Simulation summary

With PBEsol, we obtain for CuPt-ordered GaAlAs2 in R3m (at 0.5 GPa) a theoretical minimum vertical band gap of 0.852 eV.
Calculations on orthorhombic germanium selenide ([001] axis strained uniaxially by -1.5%) with PBE0@PBE yield a theoretical minimum vertical band gap of 1.927 eV. In the lab, unstrained GeSe (orthorhombic layered, Pnma) shows a smallest direct gap of 1.21 eV (300 K, photoreflectance).
Calculations on Ge3 N8 Sn3 in #146 with HSE06@PBE yield a theoretical minimum vertical band gap of 1.438 eV.
Calculations on Bi1 Li1 S6 Zr2 in #25 with HSE06@PBE yield a theoretical minimum vertical band gap of 2.559 eV.